Calculated properties

Compound	Symmetry	Method	V/N [Å³ per atom]	experimental value
Rb2RuTa3O12	R-3m	DFT-r2SCAN	16	-
CuNpBr6	C2	r2SCAN+rVV10	32	-
CeGd3S4	C2/m	DFT-r2SCAN	22	-
LiAcNbN3	C2/c	DFT-r2SCAN	14	-
Fe2RhAu	P4/mmm	DFT-r2SCAN	14	-
Zr2RhGe	Pmc21	DFT-r2SCAN	19	-
RbAg5Se3	P4/nbm	DFT-r2SCAN	23	volume 22.83 Å³/atom (diffraction)
(C8H6O4)(C4H4N2)	P-1	r2SCAN+rVV10	9	volume 9.91 Å³/atom (295 K, diffraction)
SrAg4Zn2	I4/mmm	DFT-r2SCAN	19	-
C3H8AgN5S3	C2/c	r2SCAN+rVV10	12	volume 12.08 Å³/atom (100 K, diffraction)
Hf2NbZn	P4/mmm	DFT-r2SCAN	19	-
Si2BP	I-42d	DFT-r2SCAN	15	-
Pb2CuNpO8	C2/m	DFT-r2SCAN	14	-
RhPdPtSn	Pmmm	DFT-r2SCAN	16	-
K3Ca4F12	Im-3	DFT-r2SCAN	18	-
Cs2KNbTe4	I-42m	r2SCAN+rVV10	44	-